Calculated properties

Na3VB6O13 (#19), on the r2SCAN structure | r²SCANh | calculated least direct gap 4.78 eV
TlBiTe2 (#166) | PBE0 | calculated least direct gap 1.32 eV
HgSb4S8 (C2/c) | r²SCAN-L | calculated least direct gap 1.76 eV
RuGa2 (#70) | HSE06 | calculated least direct gap 1.51 eV
Ba2ZnWO6 (Fm-3m) | HSEsol | calculated least direct gap 4.65 eV
AgIO3 (#29) | PBE0 | calculated least direct gap 4.86 eV; vs observed: band gap 3.4 eV (approximate value)
wolframite-type NiWO4 | revTPSS | calculated least direct gap 1.58 eV; vs observed: NiWO4 (P2/c): smallest direct gap 3.0 eV (nanostructure, UV-Vis-NIR absorbance)
BiCdO2Cl (P21/m), on the r2SCAN+rVV10 structure | evGW0 | calculated least direct gap 4.89 eV
CoSb3 skutterudite | HSE06 | calculated least direct gap 0.79 eV; vs observed: band gap 0.23 eV (skutterudite)
spinel ZnCr2S4 | OFR2 | calculated least direct gap 1.20 eV
Ba3ThSe7 (#44) | vdW-DF-cx | calculated least direct gap 0.75 eV
BiPS4 (Ibca), on the r2SCAN+rVV10 structure | an optimally tuned hybrid with spin-orbit coupling | calculated least direct gap 2.09 eV